Calculated properties

zinc silicon nitride (R3m); SevenNet-l3i5+D3(BJ) (machine-learned potential); formation energy from the elements -0.62 eV atom⁻¹
TaVN2 (P-6m2); MACE-MPA-0 (machine-learned potential); formation energy from the elements -0.95 eV atom⁻¹
Cu3In2GaO6 (C2/m); DFT (LDA) (remark: doubtful: it includes the strain energy of another functional's geometry); formation energy from the elements -1.43 eV atom⁻¹
CaF3Ni (Pm-3m); AM05 (remark: doubtful: it includes the strain energy of another functional's geometry); formation energy from the elements -2.14 eV atom⁻¹
CCaP2 (R-3m); SevenNet-l3i5 (machine-learned potential) (remark: doubtful: it relaxed to a cell whose proportions differ from the given one's by over 8%); formation energy from the elements -0.25 eV atom⁻¹
LaNi2Si2 (I4/mmm); DFT-r2SCAN; formation energy from the elements -0.78 eV atom⁻¹
Hg2Na (Fd-3m); PET-OMAD-S (machine-learned potential); formation energy from the elements -0.21 eV atom⁻¹ [experiment: Hg2Na (P6/mmm): formation enthalpy = -75 kJ/mol]
LaPb3 (Pm-3m); DFT-PBEsol; formation energy from the elements -0.49 eV atom⁻¹ [experiment: formation enthalpy = -229.3 kJ/mol (300 K, direct isoperibol calorimetry)]